crystal	symmetry	case	theory	calculated lowest direct bandgap [eV]	expt.
karrooite (MgTi2O5)	Cmcm	+1.5% biaxial strain in the (001) plane	revPBE	2.764	unstrained MgTi2O5 (pseudobrookite, Cmcm): band gap 3.4 eV
ScPb$_{2}$NbO$_{6}$	Amm2, orthorhombic	(001) biaxial strain, ε = -1%	HSEsol	3.795	unstrained ScPb2NbO6 (alloy, Pm-3m): band gap 3.2 eV (optical absorption edge)
W$_{2}$Se$_{3}$S	Cm, monoclinic	(100) biaxial strain, ε = +1.5%	PBE+D3(BJ)	1.397	-
SnSiC$_{2}$	P6$_{3}$mc, hexagonal	under uniaxial strain of -1.5% in the [0001] direction, other dimensions fixed	DFT (PBE)	2.256	-